First-principles data

InAlPAs (Pmm2), neutral As-on-Al antisite (next to 4 As), 32-atom cell; r²SCAN; average outward breathing displacement of the defect's nearest neighbours: 0.136 Å; maximum host-atom displacement: 0.143 Å
Cu2LaO4S2Sb2 (I4/mmm), neutral antimony vacancy, 44-atom host supercell; HSE06+D3(BJ); density of states within about 0.4 eV of the Fermi energy: 0.287 states/eV per atom
CeHRuSi (P4/nmm), neutral hydrogen vacancy, 32-atom host supercell; r²SCAN; density of states within about 0.4 eV of the Fermi energy: 0.875 states/eV per atom; spin polarization near E_F: 52.14 %; total spin magnetic moment of the cell: 7.063 Bohr magnetons; max. atomic spin moment m_s: 0.784 Bohr magnetons
indium copper hafnium selenide InCuHfSe3 (Cmcm), lead on the indium site, 1/6 substitution; r²SCAN (remark: doubtful: the moment doesn't fit the electron count, so bands are partly filled on this k-mesh); total spin magnetic moment of the cell: 0.880 Bohr magnetons; max. atomic spin moment m_s: 0.078 Bohr magnetons
molybdenum mononitride (MoN) (P31c), zirconium on the molybdenum site (site 1 of 2), 1/16 substitution; LDA; density of states within about 0.4 eV of the Fermi energy: 0.441 states/eV per atom
Au5Cu4Ga2 intermetallic (C2/m), (100)-oriented surface, slab thickness = 12.8 Å; HSE06; work function: 4.6 eV
MgHfNiZn intermetallic (F-43m), (110)-oriented surface, slab thickness = 4.4 Å; GGA-PBEsol; E_surf: 1.5 J m⁻²
Cd3PbSe3Te (Pmm2), antimony on the tellurium site, 1/4 substitution; r²SCAN; ΔE_sub: 1.8 eV
Ga2Al2PAs3 (Cm), O substituting for As (site 4 of 4), 1 in 12; revM11 (remark: doubtful: a hybrid seldom loses a moment, so this one has probably kept a false state from its start); theoretical maximum gap around the Fermi energy: 2.005 eV; theoretical electronic gap between occupied and empty levels: 0.000 eV; total spin magnetic moment of the cell: 0.000 Bohr magnetons; max. atomic spin moment m_s: 0.000 Bohr magnetons
YPt2In intermetallic (P21/m), (010)-oriented surface, slab thickness = 10.9 Å; r²SCAN; E_surf: 1.4 J m⁻²
Ni5Cu intermetallic (P4/mmm), (101)-oriented surface, slab thickness = 9.6 Å; HSE06 (remark: doubtful); work function: 4.1 eV
strontium scandium tantalum oxide Sr3ScTa2O9 (P-3m1), neutral scandium-on-strontium antisite (site 2 of 2), 30-atom cell, chemical potentials of the pure elements; BEEF-vdW (remark: doubtful: it includes the strain energy of another functional's geometry); ΔE_f: 2.4 eV
MoS3Se5W3 (Pm), antimony on the molybdenum site, 1/4 substitution; r2SCAN+rVV10; cell parameter a: 5.703 Å; unit cell dimension b: 3.292 Å; c-axis lattice parameter: 12.90 Å; mean dopant-site bond length (CN = 6): 2.624 Å; volumetric strain based on volume per atom: 1.959 %
AsS2Sb2 (C2/m); r2SCAN+D3(BJ); average volume per atom: 24 Å³ per atom [lab value: volume 24.04 Å³/atom (diffraction)]
P5Sb (Cm), arsenic on the phosphorus site (site 2 of 5), 1/30 substitution; HSE06+D3(BJ); theoretical maximum gap around the Fermi energy: 0.246 eV; theoretical electronic gap between occupied and empty levels: 0.246 eV
distrontium stannate (Sr2SnO4) (P42/ncm), phosphorus on the tin site, 1/4 substitution; LDA (remark: doubtful); total spin magnetic moment of the cell: 0.353 Bohr magnetons; max. atomic spin moment m_s: 0.102 Bohr magnetons
Ta3Mo intermetallic (I4/mmm), neutral tantalum vacancy (site 3 of 3), 32-atom host supercell; r²SCAN; maximum host-atom displacement: 0.062 Å
magnesium orthogermanate (Mg2GeO4) (P-3m1); GGA-PBEsol; average high-frequency dielectric constant: 3.211; directionally averaged long-wavelength refractive index: 1.792; birefringence n_∥ − n_⊥ relative to the optic axis: 0.070 [lab value: Mg2GeO4 (spinel, Fd-3m): refractive index 1.768 (at 589 nm)]
sodium lanthanum thallium iodide NaLaTl2I6 (R3), zinc on the sodium site, 1/4 substitution; r²SCAN; cell parameter a: 8.519 Å; c-axis lattice parameter: 21.68 Å; mean dopant-site bond length (CN = 6): 3.285 Å; volumetric strain based on volume per atom: -0.796 %
C2GaGeHf4 (P-6m2), chlorine on the carbon site, 1/8 substitution; HSE06; density of states within about 0.4 eV of the Fermi energy: 0.287 states/eV per atom
Co4Ni intermetallic (Immm); TM; density of states within about 0.2 eV of the Fermi energy: 1.016 states/eV per atom; spin polarization near E_F: -71.99 %; max. atomic spin moment m_s: 1.737 Bohr magnetons
iridium platinum antimonide IrPt3Sb8 (R-3), (0001)-oriented surface, slab thickness = 7.5 Å; GGA-PBEsol; E_surf: 1.2 J m⁻²
lithium silver ruthenium oxide LiAg3Ru2O6 (C2/m), (010)-oriented surface, slab thickness = 4.4 Å; r²SCAN; max. atomic spin moment m_s: 0.455 Bohr magnetons
lead tantalum oxide Pb2Ta15O32 (R-3); MACE-MPA-0 (machine-learned potential) (remark: doubtful: the cell is unstable against strain in DFT); Voigt–Reuss–Hill shear modulus: 24.74 GPa; E_VRH: 69.45 GPa; stiffness matrix element C11: 203.6 GPa; stiffness matrix element C12: 65.11 GPa; stiffness matrix element C13: 88.52 GPa; stiffness matrix element C33: 189.0 GPa
Ag6InSb (Pmm2), neutral Ag vacancy (site 2 of 4), 32-atom cell; r²SCAN; average outward breathing displacement of the defect's nearest neighbours: -0.035 Å; maximum host-atom displacement: 0.103 Å
niobium iron germanide NbFeGe (Pnma), (100)-oriented surface, slab thickness = 12.5 Å; HSE06; density of states within about 0.2 eV of the Fermi energy: 0.553 states/eV per atom
Ga4In2PSb5 (P3m1), neutral phosphorus vacancy, 48-atom host supercell; HSE06 (remark: doubtful); total spin magnetic moment of the cell: 0.000 Bohr magnetons; max. atomic spin moment m_s: 0.005 Bohr magnetons
KLi2LaI6 (R3); MACE-MPA-0 (machine-learned potential); E_f: -1.5 eV/atom
scheelite-type lutetium vanadate, barium on the lutetium site, 1/4 substitution; r2SCAN+D3(BJ)-ATM; ΔE_sub: 5.2 eV
scandium silicide Sc3Si5 (P31m); r2SCAN+SOC; density of states within about 0.4 eV of the Fermi energy: 0.346 states/eV per atom
MoRh2 intermetallic (Pnma), (100)-oriented surface, slab thickness = 7.1 Å; BEEF-vdW; work function: 4.9 eV
lithium vanadium fluoride LiVF4 (Cmmm); r²SCAN; max. atomic spin moment m_s: 1.874 Bohr magnetons